evGW@r2SCAN run on Hf₃ZrO₈ (P4̄2m, #111) finished: theoretical bandgap energy = 6.69 eV
HSE06 run on Mn₃Se₄ (P6₃/m, #176), ferromagnetic configuration finished: theoretical bandgap energy = 0.00 eV
HSEsol+SOC run on cobalt digermanide (P4₂/mnm, #136) finished: theoretical bandgap energy = 0.00 eV; vs experimental value: CoGe2 (phase not stated): band gap 0 eV (metallic, no gap)
BEEF-vdW run on Ti₄PbSiN₂ (P6̄m2, #187) finished: theoretical bandgap energy = 0.00 eV
GW (G0W0@HSE06) run on Ba2BiTaO6 (C2/m), +0.75% uniaxial strain along [001] finished: theoretical bandgap energy = 3.78 eV; vs experimental value: Ba2BiTaO6 (R-3): band gap 3.2 eV (film, 40 nm, optical absorption)
r2SCAN run on CdPb7Te8 (R3m), on the lattice of CdHg7Te8 (remark: doubtful: the gap is so narrow that the bands may be crossed or inverted) finished: theoretical bandgap energy = 0.07 eV
HSE06 run on Co3PdPt2 (Amm2), no spin finished: theoretical bandgap energy = 0.00 eV
HSE06 run on CuGaTi2O6 (R3), -2.4% biaxial strain in the (10-10) plane finished: theoretical bandgap energy = 1.97 eV